DFT results

Ca3SrZn2 in P4/mmm
functional: PET-OMAD-S (machine-learned potential)
modulus of rigidity (Hill average): 16.51 GPa
E_VRH: 40.20 GPa
elastic modulus C11: 49.77 GPa
elastic modulus C12: 9.95 GPa
elastic modulus C13: 14.22 GPa
elastic modulus C33: 37.98 GPa

Ag2Al2Co in I4mm, substitutional gallium impurity at the aluminum site (12-fold site), 1/10 substitution
functional: DFT-HSE06
average DOS within approximately ±0.4 eV of the Fermi level: 0.232 states/eV per atom
spin polarisation in the vicinity of the Fermi level: -20.39 %
net spin magnetisation per cell: 7.599 μ_B
maximum local spin moment: 1.686 μ_B

Sc2InN3 in P4/nmm
functional: GW (G0W0@r2SCAN)
calculated energy band gap: 1.3 eV

GeSi2 in P21/m
functional: HISS
calculated minimum direct energy gap: 1.486 eV

Ta3Al2C in P4132
functional: r2SCAN+SOC
cell volume per atom: 15 A^3/atom

LaP2Y in R-3m, (10-10) surface, t_film = 10.6 Å
functional: r2SCAN+SOC
remark: doubtful: it includes the strain energy of another functional's geometry
specific surface energy: 1.7 J m-2

MgO3Zn2 in Pmn21
functional: M08-SO
calculated largest energy gap near the Fermi level: 5.379 eV
calculated HOMO-LUMO energy gap ΔEHL: 5.379 eV
observed: MgO3Zn2 (alloy, P63mc): band gap 3.99 eV (film, optical transmission)

CaLa2O2RhS4 in P-1
functional: SevenNet-0 (machine-learned potential)
cell volume per atom: 20 A^3/atom

D03 Fe3Ge, substitutional gold impurity at the iron site (next to 8 Fe), 1/24 substitution
functional: SevenNet-0 (machine-learned potential)
substitution energy: 1.6 eV

CuSbSe in Pmn21
functional: DFT-r2SCAN
average DOS within approximately ±0.2 eV of the Fermi level: 0.330 states/eV per atom

Hf6NiTe2 in P31m, neutral Te interstitial, 27-atom cell, from the pure elements
functional: DFT-r2SCAN
E_form: 3.2 eV

NbV2Mo in P4/mmm, (110) surface, 8.7 Å film
functional: MS-B86bl
electron work function: 4.4 eV

Ga3Y4Zn in Imm2
functional: DFT (LDA)
average DOS within approximately ±0.2 eV of the Fermi level: 0.957 states/eV per atom

CrNi4 in I4/m, (001) surface, t_film = 3.4 Å
functional: MACE-MPA-0 (machine-learned potential)
specific surface energy: 2.2 J m-2

Ca2Sb3Sr3 in P63/mcm, substitutional scandium impurity at the calcium site, 1/8 substitution
functional: r2SCAN+SOC
average DOS within approximately ±0.4 eV of the Fermi level: 0.407 states/eV per atom

O11SrTa4 in P6322, substitutional chromium impurity at the tantalum site (site 1 of 2), 1/8 substitution
functional: DFT-r2SCAN
substitution energy: 5.8 eV

Ba2TiSnO6 in Fm-3m, F substituting for O, 1 in 24
functional: RS-DDH
remark: doubtful: the moment doesn't fit the electron count, so bands are partly filled on this k-mesh
calculated largest energy gap near the Fermi level: 4.019 eV
calculated HOMO-LUMO energy gap ΔEHL: 0.000 eV
net spin magnetisation per cell: 0.750 μ_B
maximum local spin moment: 0.235 μ_B

RbCuO2 in C2/c, Cs substituting for Rb, 1 in 8
functional: r2SCAN+D3(BJ)-ATM
calculated largest energy gap near the Fermi level: 1.315 eV
calculated HOMO-LUMO energy gap ΔEHL: 1.315 eV

Ba2N3P in P-1
functional: DFT-r2SCAN
formation energy per atom: -1.1 eV/atom

C2Ge5Si9 in Pmm2, substitutional gallium impurity at the germanium site (next to 1 C), 1/20 substitution
functional: DFT-HSE06
average DOS within approximately ±0.4 eV of the Fermi level: 0.059 states/eV per atom

Au2Ga2Y in P4/nmm, (100) surface, t_film = 4.3 Å
functional: DFT-PBEsol
remark: doubtful: the cells may differ in a second way, such as a distortion that only some of them made, so their differences needn't come from the stated change
electron work function: 4.2 eV

FePdRhZn in F-43m
functional: OFR2
net spin moment: 1.0 Bohr magnetons per atom

SnTi3 in Pm-3m, substitutional sodium impurity at the tin site, 1/8 substitution
functional: vdW-DF-C09
remark: doubtful: it includes the strain energy of another functional's geometry
substitution energy: 3.7 eV

Mo3S6Se2Ti in Pm, neutral vacancy on the molybdenum sublattice (site 3 of 3), 24-atom cell, chemical potentials of the pure elements
functional: PET-OMAD-S (machine-learned potential)
remark: doubtful: it includes the strain energy of another functional's geometry
E_form: 6.0 eV

Co6RuZn in P4/mmm
functional: SCAN+rVV10
average DOS within approximately ±0.4 eV of the Fermi level: 0.692 states/eV per atom
spin polarisation in the vicinity of the Fermi level: -21.95 %
maximum local spin moment: 1.871 μ_B

Ta4Mo3Ir in Pmmm
functional: DFT (LDA)
cell volume per atom: 16 A^3/atom

CoRh2Se6, (100)-cut slab, approximately 9 Å thick, indexed in the ordered unit cell, with Te on the outermost Se sites
functional: DFT-HSE06
remark: doubtful: the average over energy may be far from the value at the Fermi level itself, and can even change the other way
average DOS within approximately ±0.2 eV of the Fermi level: 0.580 states/eV per atom

IrLa2Ni4Sb3 in P-4m2
functional: SOGGA
average DOS within approximately ±0.4 eV of the Fermi level: 0.882 states/eV per atom

Ge3Hf3Ni2Si in Cm
functional: PET-OMat-S (machine-learned potential)
modulus of rigidity (Hill average): 57.33 GPa
E_VRH: 151.9 GPa
maximum phonon frequency at Γ (simulation cell): 415.6 cm-1
energy of mixing ΔE_mix (reference states: Hf3Ni2Si4 and Hf3Ni2Ge4, both in space group C2/m): 11.26 meV/atom
Voigt-Reuss-Hill Poisson ratio ν_VRH: 0.325
polycrystalline longitudinal sound velocity: 4.611 km s⁻¹

cubic O7V2Zr in Pa-3, substitutional hydrogen impurity at the oxygen site (next to 1 V), 1/28 substitution
functional: DFT-PBEsol
substitution energy: 4.1 eV

Fe2Ni7 in P-62m, neutral nickel-on-iron antisite, 27-atom supercell
functional: DFT-PBEsol
mean radial displacement of the defect's first coordination shell (positive outward): -0.001 Å
largest host-atom relaxation distance: 0.030 Å

FrLiPo in P4/nmm, neutral vacancy on the francium sublattice, 24-atom supercell
functional: optB86b-vdW
calculated largest energy gap near the Fermi level: 1.307 eV
calculated HOMO-LUMO energy gap ΔEHL: 0.000 eV